| compound | space group | system | method | result | lab value |
|---|---|---|---|---|---|
| Sc2MgO | R-3m, No. 166 | - | r2SCAN | plasma energy ħω_p (r2SCAN) 3.09 eV; r2SCAN resistivity of a square wire of width 8 nm at 300 K 66.3 uOhm cm; electron-phonon resistivity at 77 K in the Ziman approximation 4.56 uOhm cm; Drude relaxation time at 300 K (r2SCAN) 10.3 fs; temperature coefficient of resistivity (TCR) due to electron-phonon scattering at 300 K, calculated with r2SCAN 0.406 % per K; ratio of the largest to the smallest principal resistivity calculated with r2SCAN 1.29 | - |
| TiWZn | P4/nmm, No. 129 | - | Meep, on r2SCAN | WGP extinction ratio at 248 nm 31.9 dB; transmission of the wire grid at 248 nm 51 % | - |
| perovskite zinc metagermanate | Pnma, No. 62 | - | DD-r2SCANH with spin-orbit coupling | calculated band gap 5.08 eV | - |
| TiMoN2 | Pmmn | - | HSE06 | density ρ 7.54 g cm⁻³; energy relative to competing phases 26 meV per atom | - |
| ordered Hf0.5Zr1.5S3 | C2/m, No. 12 | - | r2SCAN | density ρ 5.28 g cm⁻³; energy relative to competing phases 5 meV per atom; atomization energy per atom 5.95 eV per atom; electronic density of states at the Fermi level N(E_F) 0.45 per eV per atom | - |
| YZrNi2P2 | P-3m1, No. 164 | - | r2SCAN | density ρ 6.31 g cm⁻³; energy relative to competing phases 16 meV per atom; atomization energy per atom 5.61 eV per atom; electronic density of states at the Fermi level N(E_F) 0.42 per eV per atom | - |
| Na2AgSb | Cmcm, No. 63 | - | r2SCAN's bands fitted to HSE06's (with spin-orbit coupling) | energy gap E_g of the band structure used, at the HSE06+SOC level 1.01 eV | - |
| CdSnSbP | Cc, No. 9 | - | HSEsol | calculated minimum vertical gap between the valence and conduction bands 0.62 eV; bandgap calculated with spin–orbit coupling (SOC) 0.54 eV; density ρ 5.53 g cm⁻³; energy relative to competing phases 21 meV per atom | - |
| Zr3BiN | Cmcm, No. 63 | - | r2SCAN | density ρ 8.69 g cm⁻³; energy relative to competing phases 18 meV per atom; atomization energy per atom 5.84 eV per atom; electronic density of states at the Fermi level N(E_F) 0.54 per eV per atom | - |
| Pd5Pt2 | C2/m | - | r2SCAN+rVV10, from the optical spectrum | intraband plasma frequency 6.05 eV | - |
| Mo | Im-3m | (110) surface | r2SCAN | surface energy γ 3.04 J/m^2 | Mo (bcc, Im-3m): mean surface energy 2.2 J/m² |
| RaSrDy4O8 | Pmc21, No. 26 | - | PBE0 | cell volume per atom 15.3 Å3/atom | - |
| ZnInGaTe4 | I-4, No. 82 | temperature: 300 | Boltzmann equation in PET-MAD, on a structure that the potential relaxed and DFT didn't | coherence fraction κ_C/κ_L at 300 K (MLIP, BTE) 1.00 %; four-phonon scattering rate normalized to the total rate for heat-carrying phonons at 300 K (BTE with MLP force constants) 8.0 %; phonon mean free path at 50% cumulative lattice thermal conductivity at 300 K (BTE, machine-learning potential) 87.9 nm; lattice thermal conductivity along the a axis at 300 K from the Boltzmann transport equation with a machine learning interatomic potential 4.98 W m-1 K-1; lattice contribution to the thermal conductivity along b at 300 K (Boltzmann transport, ML interatomic potential) 4.98 W m-1 K-1; c-axis κ_lat at 300 K from Boltzmann transport with a machine-learned force field 4.46 W m-1 K-1 | - |
| AgAsS | Pnma, No. 62 | - | r2SCAN+rVV10 | density ρ 5.18 g cm⁻³; energy relative to competing phases 30 meV per atom; atomization energy per atom 3.20 eV per atom | - |
| BaNbS3 | Pm-3m, No. 221 | (110) face | r2SCAN | vacuum work function 4.68 eV | - |
| Ti5Nb3 | Pmm2, No. 25 | - | r2SCAN | cell volume per atom 17.7 Å3/atom | - |
| Magnéli phase trivanadium pentoxide | P2/c, No. 13 | - | r2SCAN+U | modulus of elasticity in shear 94 GPa; elastic modulus 245 GPa | - |
| Mg2AgAlPo4 | I-42m, No. 121 | - | r2SCAN | aa component of the lattice thermal conductivity tensor at 300 K (BTE with r2SCAN force constants) 1.49 W m-1 K-1; b-axis κ_l at T = 300 K obtained by solving the BTE with the r²SCAN functional 1.49 W m-1 K-1; c-axis κ_lat at 300 K from first-principles Boltzmann transport (r²SCAN) 1.37 W m-1 K-1; Λ_50 at 300 K (phonon BTE, r2SCAN) 43.2 nm; isotopically pure average lattice thermal conductivity at 300 K (r2SCAN, BTE) 1.45 W m-1 K-1; four-phonon contribution to the total scattering rate of heat-carrying phonons at 300 K (BTE, r2SCAN) 29.0 % | - |
| Pd4P | Pm, No. 6 | - | r2SCAN | net magnetic moment μ 0.00 Bohr magnetons per atom | - |
| Ag2Cl3 | R-3c, No. 167 | - | r2SCAN+rVV10 | plasma frequency along the a axis 1.79 eV; b-axis plasma frequency 1.79 eV; Drude plasma frequency for E ∥ c 1.91 eV; free-carrier plasma frequency along the direction where it is highest 1.91 eV | - |
| L10 MnPd | P4/mmm, No. 123 | - | r2SCAN | cell volume per atom 14.7 Å3/atom | volume 14.84 Å³/atom (diffraction) |
| Sc3Mo4 | I4/mmm | gap: HSE06, wavelength: 365, period: 100, width: 30, height: 150 | Meep, on PBEsol | WGP extinction ratio at 365 nm 38.0 dB; transmission of the wire grid at 365 nm 66 % | - |
| Cu8GeS6 | Pmn21, No. 31 | - | HSEsol | calculated minimum vertical gap between the valence and conduction bands 1.82 eV; density ρ 5.52 g cm⁻³; energy relative to competing phases 16 meV per atom | density 5.28 g/cm³ (theoretical density from X-ray cell) |
| Na3BP2 | P21/c, No. 14 | temperature: 600, bands: hse06, doping: 19 | Boltzmann transport at a constant relaxation time (r2SCAN's bands fitted to HSE06's, with spin-orbit coupling) | S (p = 10¹⁹ cm⁻³, T = 600 K, constant τ) 436 μV K⁻¹; m*_cond (10¹⁹ holes/cm³, 600 K) 1.45 m0; N_v*K* for 10¹⁹ holes/cm³ at T = 600 K 1.0; power factor S²σ at optimal hole doping at 600 K for a relaxation time of 10 fs 13.8 μW/(cm K²); p-type PF_max (best axis, 600 K, τ = 10 fs) 23.0 μW/(cm K²); thermoelectric power factor (PF) anisotropy ratio, best/worst axis, with hole doping optimised for the best axis (T = 600 K) 3.7 | - |